First-principles data

YGa2ScN4 [Pmm2]; PBE0; calculated Eg 3.18 eV
SnPbMg2S4 [P2/m]; M06-SX; calculated Eg 1.21 eV
lithium superoxide [Fm-3m]; DFT (r2SCAN); calculated Eg 0.00 eV
SiGeO4 [I-4], +1.8% shear deformation between [100] and [001]; HSEsol; calculated Eg 6.76 eV
Ta2Lu3Y3O14 [C2]; HSE06@PBE; calculated Eg 5.54 eV
NiMo7 [P2/m]; BEEF-vdW; calculated Eg 0.00 eV
Ba2CaB6O12 [R-3]; mBEEF; calculated Eg 5.85 eV [measured: optical gap = 6.97 eV (single crystal, UV transmission cutoff)]
Cd4SSe3 [Pmm2], cell parameters taken from Hg4SSe3; hybrid DFT (HSE06); calculated Eg 1.52 eV
Pt4WMoSi6 [Pm], (001) biaxial strain, ε = -1%; optB88-vdW; calculated Eg 0.00 eV
chalcopyrite silver gallium ditelluride, uniaxial [110] strain of +0.5%; hybrid DFT (HSE06); calculated Eg 1.18 eV [measured: unstrained AgGaTe2 (I-42d): band gap = 1.15 eV]
GaGeBi2 [Fm-3m]; LDA (VWN); calculated Eg 0.00 eV
Cu8Ir [I4/mmm]; GAM; calculated Eg 0.00 eV